monoclinic Co7PdSi2Ge2 [#6], neutral vacancy on the cobalt sublattice (site 2 of 7), 24-atom cell by r2SCAN → mean radial displacement of the defect's first coordination shell (positive outward) -0.011 Å, maximum host-atom displacement 0.194 Å
ZrTiSe4 [P2/m], V substituting for Zr, 1 in 4 by r2SCAN+rVV10 → DOS near E_F (about ±0.4 eV) 0.251 states/eV per atom, spin polarisation near the Fermi level 42.00 %, total spin magnetic moment of the cell 1.46 Bohr magnetons, largest atomic spin magnetic moment 1.529 Bohr magnetons
rhombohedral rubidium hafnium chloride Rb2HfCl6 [#148], (10-11) surface plane, 11.6 Å film by N12-SX → computed E_g (direct) 5.686 eV
monoclinic ordered Sc0.2Al0.8N [#8], neutral scandium on the aluminum site (site 3 of 4), 50-atom cell by HSE06 → computed widest DOS gap near the Fermi level E_F 4.127 eV, computed E_gap (HOMO-LUMO) 4.127 eV; vs experiment: Sc0.2Al0.8N (alloy, P63mc): band gap 5.0 eV (film, absorption edge from spectroscopic ellipsometry)
YCu4 [I4/mmm], (001) surface, 4.4 Å film by LDA → vacuum work function 3.26 eV
orthorhombic Sr3Mg2Au3Sn intermetallic [#38] by HSE06 → computed E_gap 0.00 eV
MgRuRhSi [F-43m], Ge substituting for Si, 1 in 8 by HISS → DOS near E_F (about ±0.4 eV) 0.200 states/eV per atom
trigonal cadmium iodide CdI2 [#164], two-dimensional crystal, 1 layer by HSE03 → computed E_g (direct) 3.467 eV, hole eff. mass (directional harmonic avg.) 0.668 mₑ; vs experiment: CdI2 (P63mc): smallest direct gap 3.8 eV (at an unstated temperature, by optical reflectivity, on a single crystal)
monoclinic ordered Mn2Ga0.5Al2.5 [#12], (100) surface plane, 17.7 Å film by r2SCAN → magnetization M 1.23 Bohr magnetons per atom
monoclinic PdAu2Zn5 intermetallic [#12], nickel at the palladium position, 1 in 4 by HISS → DOS near E_F (about ±0.4 eV) 0.191 states/eV per atom
Mg4Nb4FeRu3Ni4 [P-43m] by revTPSS → DOS near E_F (about ±0.4 eV) 0.781 states/eV per atom
trigonal ordered Sc0.125In0.375Al0.5N [#156] by r2SCAN → lattice parameter a 3.314 Å, cell parameter along the c axis 21.56 Å